Simulation summary

tetragonal BaCd2Sb (space group P4mm) was studied in HSE06, where its calculated band gap E_g equals 0.00 eV. tetragonal LiBeP (space group P4/nmm) was studied in HSE06@PBE, where its calculated band gap E_g equals 1.83 eV. orthorhombic Rb2PdOSe (space group Imm2) (+3.6% shear strain between [010] and [001]) was studied in RS-DDH, where its calculated band gap E_g equals 2.64 eV. tetragonal Y3RuNi2 (space group P4/mmm) was studied in HSE06, where its calculated band gap E_g equals 0.00 eV. Within DD-RSH-CAM+SOC, trigonal SrNiTeO6 (space group P312) is found to have a calculated band gap E_g of 4.83 eV. Within HSE06+D3, hexagonal LaHBrI (space group P6_3mc) is found to have a calculated band gap E_g of 4.41 eV. Within HSE06, tetragonal RbNaOsO4 (space group I-4) is found to have a calculated band gap E_g of 2.54 eV. Within HSE06, rock-salt zirconium(III) nitride (space group Fm-3m) (-0.8% biaxial strain in the (111) plane) is found to have a calculated band gap E_g of 0.00 eV. As measured, unstrained ZrN (Fm-3m) has a band gap of 0 eV (a metal, no gap). orthorhombic Hf6Nb2CrIn3 (space group Cmmm) was studied in LDA (VWN), where its calculated band gap E_g equals 0.00 eV. Within TASK, orthorhombic Si2GeSn (space group Fmm2) is found to have a calculated band gap E_g of 0.41 eV. Within GW (G₀W₀@HSE06), triclinic CuSeO3 (cupric selenite) (space group P-1) (at 6 GPa) (remark: not the ground state) is found to have a calculated band gap E_g of 4.58 eV. Experimentally, CuSeO3 (phase not stated) at ambient pressure has a band gap of 3.9 eV. rhombohedral ZnHfO3 (space group R3c) (+1.5% uniaxial strain along [1-100], other dimensions held) was studied in HISS, where its calculated band gap E_g equals 6.23 eV. rhombohedral Ba2NF (space group R-3m) (+0.8% biaxial strain in the (0001) plane) was studied in HSEsol+SOC, where its calculated band gap E_g equals 1.80 eV. Sc2HfIr2 (space group P-3m1) (+2.25% uniaxial strain along [11-20], other dimensions held) was studied in BLYP, where its calculated band gap E_g equals 0.00 eV. Within LDA, AgCuCdSiSe4 (space group I-4) (+1.2% uniaxial strain along [110]) (remark: doubtful: the gap is so narrow that the bands may be crossed or inverted) is found to have a calculated band gap E_g of 0.12 eV. trigonal Zn6S2SeTe3 (space group P3m1) was studied in r²SCAN+D3(BJ), where its calculated band gap E_g equals 0.81 eV. Within r2SCAN, cubic CuNiP (space group F-43m) is found to have a calculated band gap E_g of 0.00 eV. Within rMGGAC, trigonal Ga2B4As3Sb3 (space group P3m1) is found to have a calculated band gap E_g of 0.85 eV. rhombohedral InGa2AlO6 (space group R-3) was studied in LDA, where its calculated band gap E_g equals 2.77 eV. Within HSE06, Pb3GeS3Se (space group Pmmm) (on the lattice of SnPb3S3Se) is found to have a calculated band gap E_g of 0.53 eV. orthorhombic Sc6Zn2HgAl3 (space group Cmmm) was studied in r2SCAN, where its calculated band gap E_g equals 0.00 eV. Within r²SCANh, monoclinic ZnHg3TeSe3 (space group Cm) is found to have a calculated band gap E_g of 0.36 eV. Within PBEsol+SOC, BaIrSiO6 (space group P312) is found to have a calculated band gap E_g of 0.00 eV. Within r2SCAN, orthorhombic Pb2Sn2SSe3 (space group Pmm2) (remark: doubtful: the gap is so narrow that the bands may be crossed or inverted) is found to have a calculated band gap E_g of 0.13 eV.